DFT results

PET-OMAD-S (machine-learned potential) gives TiSi5C6 (space group R3) (remark: without LO-TO splitting) a top zone-centre optical mode of 804 cm^-1.

PBEsol predicts that Zn4GaAl (space group Pmmm) (remark: without LO-TO splitting) has a top zone-centre optical mode of 258 cm^-1.

PET-OMat-S (machine-learned potential) predicts that Cd4TaNbN6 (space group C2) (remark: without LO-TO splitting) has a top zone-centre optical mode of 745 cm^-1.

r²SCAN gives VIr2Zn (space group P4/mmm) (remark: without LO-TO splitting) a top zone-centre optical mode of 300 cm^-1.

r²SCAN predicts that Cu2NiSiO4 (space group P2/m) (under uniaxial strain of +1.6% in the [001] direction) (remark: without LO-TO splitting) has a top zone-centre optical mode of 777 cm^-1.

PET-MAD-S 1.6+D3(BJ) (machine-learned potential) predicts that CdAt2 (space group R-3m) (under 0.5 GPa) (remark: without LO-TO splitting) has a top zone-centre optical mode of 124 cm^-1.

PBEsol predicts that Cu4SnPbTe6 (space group Cm) (remark: without LO-TO splitting) has a top zone-centre optical mode of 186 cm^-1.

PET-OMat-S+D3(BJ) (machine-learned potential) gives Sc3GaN4 (space group I4/mmm) (remark: without LO-TO splitting) a top zone-centre optical mode of 573 cm^-1.

r²SCAN predicts that CdSiF6 (space group R-3) (+1% equibiaxial strain in (10-10)) (remark: without LO-TO splitting) has a top zone-centre optical mode of 709 cm^-1.

PET-OMAD-S+D3(BJ) (machine-learned potential) predicts that HfZrTiS6 (space group Cm) (under uniaxial strain of -1.2% in the [010] direction) (remark: without LO-TO splitting) has a top zone-centre optical mode of 356 cm^-1.

HSE06 gives FeSi-type RuSi (space group P213) (-1.5% uniaxial strain along [001]) (remark: without LO-TO splitting) a top zone-centre optical mode of 463 cm^-1.

LDA predicts that Pb2GeSn (space group Pmm2) (remark: without LO-TO splitting) has a top zone-centre optical mode of 201 cm^-1.

MACE-MPA-0+D3(BJ) (machine-learned potential) gives LaPtI (space group P-3m1) (+2.25% biaxial strain in the (0001) plane, other dimensions held) (remark: without LO-TO splitting) a top zone-centre optical mode of 156 cm^-1.

HSE06 gives AgAlSiSe4 (space group I-4) (remark: without LO-TO splitting) a top zone-centre optical mode of 423 cm^-1.

PBEsol gives BeZn3Te4 (space group P-43m) (+0.75% equibiaxial strain in (111)) (remark: without LO-TO splitting) a top zone-centre optical mode of 428 cm^-1.

PET-OMat-S (machine-learned potential) predicts that Ta6NiPt3 (space group Amm2) (+1.5% equibiaxial strain in (100)) (remark: without LO-TO splitting) has a top zone-centre optical mode of 174 cm^-1.

PET-MAD-S 1.6 (machine-learned potential) predicts that Ta3P5 (space group Cmcm) (-1.5% equibiaxial strain in (010)) (remark: without LO-TO splitting) has a top zone-centre optical mode of 451 cm^-1.

r²SCAN predicts that TiVSi (space group P4/nmm) (remark: without LO-TO splitting) has a top zone-centre optical mode of 413 cm^-1.

PBEsol predicts that Cs2TiF4Cl2 (space group C2/m) (under 2 GPa) (remark: without LO-TO splitting) has a top zone-centre optical mode of 581 cm^-1.

PBEsol predicts that AcHgO6I (space group P312) (remark: without LO-TO splitting) has a top zone-centre optical mode of 685 cm^-1.

PET-OMat-S (machine-learned potential) predicts that Ca2Au3Ga (space group Cm) (remark: without LO-TO splitting) has a top zone-centre optical mode of 197 cm^-1.

LDA gives rock-salt ScN (space group Fm-3m) (under uniaxial strain of +4.5% in the [111] direction) (remark: without LO-TO splitting) a top zone-centre optical mode of 298 cm^-1. As measured, ScN (Fm-3m) has a highest zone-centre phonon of 340.7 cm⁻¹ (film, spectroscopic ellipsometry).

r²SCAN gives Ir2Si (space group I4/mmm) (lattice fixed to that of Pt2Si) (remark: without LO-TO splitting) a top zone-centre optical mode of 350 cm^-1.

r²SCAN gives InGa2Al3P6 (space group P-4m2) (at 1 GPa) (remark: without LO-TO splitting) a top zone-centre optical mode of 474 cm^-1.